First-principles data

With r²SCAN, we obtain for Sn3AsBr3 (R3m, no. 160) a r2SCAN high-frequency relative permittivity of 12.79.

With r2SCAN+rVV10, we obtain for Ba4PtSe3 (R-3m, no. 166) a ΔHf of -2.0 eV atom⁻¹.

With r2SCAN, of the electrons alone, at long wavelengths, we obtain for K2Si4O9 (P212121, no. 19) a refractive index of 1.556 and a linear birefringence of 0.015. When K2Si4O9 (amorphous) is measured, the refractive index is 1.495 (at 589 nm).

With r2SCAN+rVV10, we obtain for ε-TiO a volume of 10 Å³ per atom. When TiO (Fm-3m) is measured, the volume is 9.11 Å³/atom (diffraction).

With r²SCAN, we obtain for SrSn2As2 (R-3m) a mass density of 5.62 g/cc, an energy above the lowest-energy combination of other phases of -20 meV per atom, a cohesive energy (E_coh) of 3.44 eV atom⁻¹ and a DOS at EF of 0.01 per eV per atom.

With r²SCAN, we obtain for TlInSiTe4 (I-4, no. 82) a net spin moment of 0.0 μ_B/atom.

Calculations on NbC (P63/mmc, no. 194) with linear response in PBEsol yield an electron-phonon interaction constant λ of 0.76. In experiments on NbC (rock salt, Fm-3m), the electron–phonon coupling constant is 0.6 (powder, by McMillan's formula, specific heat and Tc with McMillan formula).

With DD-RSH-CAM with spin-orbit coupling, we obtain for BaSnS2 (Cc, no. 9) a computed DD-RSH-CAM Eg(min. direct) − Eg(fundamental) of 0.09 eV.

With r²SCAN, we obtain for CaSiO3 (I4/mcm) (remark: without LO-TO splitting) a highest Γ-point phonon frequency of 916 cm⁻¹.

With r²SCAN, we obtain for NaHg2 (P6/mmm, no. 191) a mass density of 9.68 g/cc, an energy above the lowest-energy combination of other phases of -17 meV per atom, a cohesive energy (E_coh) of 0.94 eV atom⁻¹ and a DOS at EF of 0.33 per eV per atom. Experimentally, it has a density of 9.96 g/cm³ (modified AlB2 type, X-ray density from lattice parameters).

With r2SCAN+rVV10, we obtain for CsIn3Bi (P4/nmm) a net spin moment of 0.0 μ_B/atom.

Calculations on MoBTe3 (P-3m1, no. 164) with HSE06 yield a computed energy gap of 1.3 eV.

Calculations on Ga3AsS3 (Pc, no. 7) with r²SCAN yield a ΔHf of -0.7 eV atom⁻¹.

With r²SCAN, we obtain for Na2TeO3 (Cc, no. 9) a mass density of 4.12 g/cc and a cohesive energy (E_coh) of 3.72 eV atom⁻¹.

Calculations on CsRbPo2O5 (Amm2, no. 38) with r²SCAN yield a mass density of 6.43 g/cc and a cohesive energy (E_coh) of 3.51 eV atom⁻¹.

Calculations on YNiGe2 (Cmcm, no. 63) with r²SCAN yield a ΔHf of -0.7 eV atom⁻¹.

Calculations on ScHf3C4 (Pm-3m, no. 221) with linear response in PBEsol yield an electron-phonon interaction constant λ of 0.21.

With r²SCAN, we obtain for ScMn2 (Cmcm, no. 63) a volume of 17 Å³ per atom.

Calculations on monoclinic Nd2Ti2O7 (P21, no. 4) with r²SCAN yield an optical dielectric constant of 5.08, a lowest optic-mode frequency ω_opt,min of 60 cm⁻¹, a max. Gamma-point phonon frequency (incl. LO/TO splitting) of 846 cm⁻¹, a maximum principal refractive index n_max of 2.29 and a largest principal Born effective charge of Ti of 6.18 e.

Calculations on LiBeB2N3 (Cmcm, no. 63) with r2SCAN+rVV10 yield a ΔHf of -1.2 eV atom⁻¹.

With r²SCAN, we obtain for TbBiNb2O8 (C2, no. 5) (remark: without LO-TO splitting) a highest Γ-point phonon frequency of 792 cm⁻¹.

Calculations on Cs3CaF5 (Immm) with r²SCAN yield a mass density of 4.28 g/cc and a cohesive energy (E_coh) of 4.28 eV atom⁻¹.

Calculations on Li2CaBi2 (I4/mmm, no. 139) with r²SCAN yield a mass density of 6.05 g/cc, an energy above the lowest-energy combination of other phases of 70 meV per atom, a cohesive energy (E_coh) of 2.64 eV atom⁻¹ and a DOS at EF of 0.26 per eV per atom.

Calculations on GaSbO4 (P21212, no. 18) with HSE06 yield a computed Eg^dir of 3.33 eV.

Calculations on TmAlB4 (Pbam) (element: Al) with r²SCAN yield a mean screening shift of the Al 2p3/2 core level of 0.46 eV.

With r2SCAN+rVV10, we obtain for Tl6TeS2 (P31m, no. 157) a volume of 31 Å³ per atom.

Calculations on Li2PdH2 (I4/mmm, no. 139) with HSE06 yield a ΔHf of -0.5 eV atom⁻¹.

Calculations on Ag3O (P6322, no. 182) with r²SCAN yield a net spin moment of 0.0 μ_B/atom.

Calculations on Ca2BeAsP (Cmc21, no. 36) with HSE06 yield a net spin moment of 0.0 μ_B/atom.

Calculations on MgRh3Al2 (P-3m1, no. 164) with r²SCAN yield a ΔHf of -1.0 eV atom⁻¹.

With r²SCAN, we obtain for CdAlBO4 (I-4, no. 82) a ΔHf of -2.5 eV atom⁻¹.

With r2SCAN with independent particles and HSE06's gap, where absorption reaches 1 per μm, we obtain for Ba3Ti3O6(BO3)2 (P-62m, no. 189) (remark: by direct transitions alone, 0.45 eV above the indirect gap) a photon energy at α = 1 × 10⁴ cm⁻¹ of 4.18 eV.